{"formula": "PbZrO3", "sg": "R-3", "lab value": "PbZrO3 (Pbam): volume 14.25 Å³/atom (300 K, diffraction)", "xc": "DFT-r2SCAN", "volume [Å³/atom]": 17.5}
{"formula": "ZnSe", "sg": "P3m1", "case": "+1% biaxial strain in the (0001) plane", "lab value": "unstrained ZnSe (F-43m): refractive index 2.42 (mid-infrared); unstrained ZnSe (cubic, F-43m): electronic permittivity 5.9", "xc": "DFT-r2SCAN", "lowest optical phonon at the zone centre (negative if imaginary) [cm⁻¹]": 26.26, "mean electronic relative permittivity": 6.367, "long-wavelength refractive index (mean over directions)": 2.523}
{"formula": "ordered Mg0.5Cd0.5Se", "sg": "R3m", "case": "on the lattice of MgZnSe2", "xc": "DFT-HSE06", "calculated smallest direct gap [eV]": 2.641}
{"formula": "PdSeO4", "sg": "C2/c", "case": "+3.6% uniaxial strain along [100], other dimensions held", "xc": "DFT-HSE06", "calculated smallest direct gap [eV]": 3.398}
{"formula": "Mg4S3O5", "sg": "R3", "xc": "BLYP", "remark": "doubtful", "electron effective mass [m_e]": 1.53}
{"formula": "Ba2CdB2O6", "sg": "C2/m", "case": "+3% uniaxial strain along [010]", "xc": "DFT-r2SCAN", "remark": "without LO-TO splitting", "highest zone-center phonon [cm-1]": 1223}
{"formula": "BeHg4Se5", "sg": "I-4", "case": "+1% biaxial strain in the (001) plane", "xc": "PET-OMAD-S (machine-learned potential)", "remark": "without LO-TO splitting", "highest zone-center phonon [cm-1]": 441}
{"formula": "CdHg2Zn2Te5", "sg": "R3m", "xc": "DFT (LDA)", "formation energy [eV/atom]": -0.26}
{"formula": "Ti2MoAl5", "sg": "Pmmm", "xc": "MS-PBEl", "volume [Å³/atom]": 15.7}
{"formula": "Ta4CoP", "sg": "I422", "xc": "DFT-PBEsol", "resistivity times mean free path, ρλ (in the basal plane) [10⁻¹⁶ Ω m²]": 44.43, "resistivity times mean free path, ρλ (along c) [10⁻¹⁶ Ω m²]": 61.55, "Poisson's ratio (Hill average)": 0.266, "longitudinal speed of sound in a polycrystal [km/s]": 5.389, "transverse speed of sound in a polycrystal [km/s]": 3.044, "elastic Debye temperature [K]": 407.6}
{"formula": "Ti2Ga", "sg": "P-62m", "lab value": "Ti2Ga (P63/mmc): volume 16.15 Å³/atom (diffraction)", "xc": "optPBE-vdW", "volume [Å³/atom]": 16.7}
{"formula": "EuCa2Zn2", "sg": "Cmmm", "xc": "SOGGA", "density of states within about 0.2 eV of the Fermi level [states/eV per atom]": 1.161, "spin polarisation near the Fermi level [%]": 21.72, "largest spin moment on one atom [μB]": 6.675}
{"formula": "CaLa2Zn", "sg": "P4/mmm", "xc": "DFT-PBEsol", "lowest optical phonon at the zone centre (negative if imaginary) [cm⁻¹]": 74.90, "resistivity from phonons at 300 K (in the basal plane) [μΩ cm]": 78.72, "resistivity from phonons at 300 K (along c) [μΩ cm]": 68.58, "electron-phonon coupling constant λ": 0.580, "electrons' mean free path at 300 K [nm]": 2.765}
{"formula": "ordered Mg0.2Cd0.8Te", "sg": "I-4m2", "case": "-3% biaxial strain in the (001) plane, other dimensions held", "xc": "DFT-HSE06", "remark": "without LO-TO splitting", "highest zone-center phonon [cm-1]": 292}
{"formula": "Hf3O", "sg": "R-3c", "xc": "BEEF-vdW", "volume [Å³/atom]": 17.4}
{"formula": "NbW3S2Se6", "sg": "P3m1", "xc": "rVV10", "volume [Å³/atom]": 21.0}
{"formula": "Ag4Au4SeS3", "sg": "Cm", "xc": "DFT-r2SCAN", "calculated band gap [eV]": 0.80}
{"formula": "ZrHf2SSe5", "sg": "P3m1", "case": "-1.5% uniaxial strain along [11-20]", "xc": "AK13", "calculated band gap [eV]": 0.82}
{"formula": "Rh2Co3Ni", "sg": "C2/m", "case": "+2% uniaxial strain along [001]", "xc": "DFT-HSE06", "calculated band gap [eV]": 0.00}
{"formula": "AuRhO2", "sg": "R-3m", "xc": "DFT-r2SCAN", "electron effective mass [m_e]": 0.54}
{"formula": "CdMg5S5Se", "sg": "P3m1", "xc": "DFT-PBEsol", "remark": "without LO-TO splitting", "highest zone-center phonon [cm-1]": 393}
{"formula": "ordered Sc0.75In0.25N", "sg": "Cmmm", "case": "+3% biaxial strain in the (001) plane", "xc": "PET-MAD-S 1.6 (machine-learned potential)", "energy relative to the unstrained cell [meV/atom]": 27.21, "mean in-plane stress, positive in tension [GPa]": 12.01}
{"formula": "Cd5Cu", "sg": "P-3m1", "xc": "DFT-r2SCAN", "resistivity times mean free path, ρλ (along c) [10⁻¹⁶ Ω m²]": 12.94}
{"formula": "ScAs3S6", "sg": "R3m", "xc": "SCAN", "hole mass (harmonic mean over directions) [m_e]": 0.969}